Calculated properties

1. Ra₂MgF₆ [Fm3̄m]: HSE06 magnetic moment per atom 0.0 μB per atom
2. LiCuS₄ [P2₁/c]: r2SCAN minimum plasma energy over polarizations 3.13 eV, flat-surface absorptance averaged over the solar spectrum 56 %, plasmonic figure of merit −ε′/ε″ at 633 nm 0.19, reflectivity R(λ = 633 nm) 23 %, visible light transmission (VLT) at 10 nm film thickness 85 %, ΔR between polarizations at 633 nm 18 points
3. ordered Ta₀.₅Nb₀.₅TeI [Cm], gap: G0W0, wavelength: 1064, thickness: 500: derived from G0W0@r2SCAN theoretical G₀W₀ quasiparticle band gap 0.87 eV
4. NaSnN [P6₃mc]: r2SCAN (remark: without LO-TO splitting) ω_max(Γ) 540 cm⁻¹
5. CdNiBr₄ [R3̄m]: r2SCAN+rVV10 CBM effective mass 2.59 m_e
6. Tc3C [R-3m]: the learned potential PET-MAD, at its own relaxed structure and not DFT's equilibrium volume predicted by a machine-learned interatomic potential 12.29 Å3/atom, MLIP formation energy (MLIP-relaxed structures) 0.189 eV per atom, formation energy with respect to competing phases, with relaxations and energies from the same ML interatomic potential 242 meV/atom
7. Lu₂BN₂ [Cmcm]: r2SCAN minimum plasma energy over polarizations 0.83 eV, flat-surface absorptance averaged over the solar spectrum 66 %, plasmonic figure of merit −ε′/ε″ at 633 nm 0.00, reflectivity R(λ = 633 nm) 22 %, visible light transmission (VLT) at 10 nm film thickness 62 %
8. TmTl₇ [Fm3̄m]: PBEsol, Reuss's bound at 300 K PBEsol-calculated K_Reuss at room temperature 42 GPa
9. HoMg [Pm3̄m]: PBEsol, fully quasi-harmonic PBEsol orientation-averaged coefficient of linear thermal expansion α at room temperature in the full quasiharmonic approximation 15.6 ppm/°C
10. CsAsOF4 [P21/c]: r2SCAN+rVV10 atomic volume 16 Å3/atom
11. SnI₂ [P3̄m1]: r2SCAN+rVV10 magnetic moment per atom 0.0 μB per atom
12. TlReO4 [Pnma]: r2SCAN+rVV10 atomic volume 17 Å3/atom; vs lab value: TlReO4 (P21/c): volume = 18.22 Å³/atom (diffraction)
13. PbMn₂O₆ [P3̄1m]: r2SCAN+rVV10 density 7.19 g/cc, E_coh 4.77 eV per atom
14. La2PdAs2 [P63/mmc]: r2SCAN+rVV10 density 7.06 g/cc, formation energy ΔE_cp relative to the most competing phases 3 meV/atom, E_coh 5.38 eV per atom, density of states at the Fermi level 0.13 per eV per atom
15. Lu₃Si₅ [P6̄2m]: r2SCAN atomic volume 18 Å3/atom
16. Pb₂WO₅ [C2/m]: r2SCAN (remark: or more) m_h* along the heaviest direction 50 m_e